Computed values

With PBEsol, we obtain for Si₄TiZn₂Zr (P4mm, tetragonal) (on the lattice of ZrTiCu2Si4) a density of states within about 0.2 eV of the Fermi energy of 0.319 states/eV per atom. With HSE06, we obtain for CrPt₃ (Pm3̄m, cubic) (on the lattice of CrAu3) a density of states within about 0.2 eV of the Fermi energy of 0.976 states/eV per atom, a spin polarization ratio near the Fermi energy of 64.49 % and a largest single-site spin moment (m_max) of 3.846 Bohr magnetons. As measured, unstrained CrPt3 (Pm-3m) has an ordered moment of 2.88 μB (for Cr, polarized neutron diffraction). With SCAN, we obtain for Al₄TaZr (F4̄3m, cubic) a density of states within about 0.2 eV of the Fermi energy of 0.417 states/eV per atom. With HSE06, we obtain for BaCuGa (P4/nmm, tetragonal) (on the lattice of BaPdGa) a density of states within about 0.2 eV of the Fermi energy of 0.779 states/eV per atom.